Simulation summary

With rVV10, we obtain for Li4NI (space group P4/nmm) an average electron effective mass of 0.25 m₀. With PET-OMAD-S (machine-learned potential), we obtain for Lu5C (space group R-3m, no. 166) a C44 of 19.85 GPa, a ν_VRH of 0.268, a longitudinal sound velocity vl (polycrystalline) of 2.977 km/s, a S-wave velocity of the polycrystalline material of 1.677 km/s and a θD^el of 193.9 K. With HSE06+D3(BJ), we obtain for Zr3S3Se2Te (space group Cm) (+1.5% biaxial strain in the (001) plane, other dimensions held) a theoretical VBM–CBM gap of 0.73 eV. Calculations on ordered In0.4Ga0.6P0.2As0.8 (space group R3m, no. 160) with DFT (PBEsol) yield a lowest ω_opt(Γ) (< 0 if imaginary) of 35.43 cm^-1. With HSE06+D3(BJ), we obtain for MgBi2F12 (space group P-1, no. 2) a Hill shear modulus of 15.58 GPa, an aggregate Young's modulus Y (VRH) of 36.81 GPa and a ν_VRH of 0.181. With DFT-LDA, we obtain for CrIr3 (space group R-3m, no. 166) a net magnetization of 0.25 Bohr magnetons per atom. With r2SCAN meta-GGA, we obtain for ordered In0.25Ga0.25Al0.5Sb (space group Pmm2, no. 25) a ρ of 4.919 g/cm3, a mean nearest-neighbour (NN) spacing of 2.684 angstrom, an a-axis lattice constant of 4.425 angstrom, a b-axis length of 8.867 angstrom, a unit-cell edge length c of 6.242 angstrom and a mean distance d_avg of the 4 nearest atoms from the Sb site of 2.711 angstrom. Calculations on TiTa5Pt2 (space group P-4m2, no. 115) with SG4 yield a density of states N(E) averaged over approximately EF ± 0.2 eV of 0.746 states/eV per atom. With DFT (PBEsol), we obtain for Zr3ON (space group R32, no. 155) (remark: without LO-TO splitting) a maximum zone-center phonon frequency (no LO-TO splitting) of 569 cm^-1. Calculations on CdBe2S2Se (space group Imm2, no. 44) with DFT (PBEsol) yield a lowest ω_opt(Γ) (< 0 if imaginary) of 82.41 cm^-1, a mean electronic dielectric constant ε∞ of 6.239 and a mean long-wavelength refractive index of 2.498. With r²SCAN+rVV10, we obtain for V2Ru (space group P-3m1, no. 164) a ΔHf of -0.37 eV atom⁻¹. In experiments on unstrained GeO2 (P3121), the volume is 13.54 Å³/atom (298 K, diffraction). Calculations on α-quartz GeO2 (+1.6% strain applied along the [1-100] axis) with rigid-ion Morse (force field) yield a V/N of 17.0 Å³ per atom. With DFT (PBEsol), we obtain for ordered ThNBr0.25Cl0.75 (space group I4mm, no. 107) a longitudinal sound velocity vl (polycrystalline) of 4.169 km/s, a S-wave velocity of the polycrystalline material of 2.306 km/s and a θD^el of 285.6 K. Calculations on InAl5 (space group Pmmm) with HSE06 hybrid DFT yield a V/N of 18.2 Å³ per atom. With DFT (PBEsol), we obtain for KBr2 (space group C2/m, no. 12) an a-axis lattice constant of 8.762 angstrom, a b-axis length of 4.905 angstrom, a unit-cell edge length c of 11.96 angstrom, a ρ of 2.715 g/cm3, a mean nearest-neighbour (NN) spacing of 2.899 angstrom and an angle β between the conventional lattice vectors a and c of 108.9 °. Calculations on NaAlS2 (space group C2/c, no. 15) with r2SCAN meta-GGA yield a V/N of 22.0 Å³ per atom.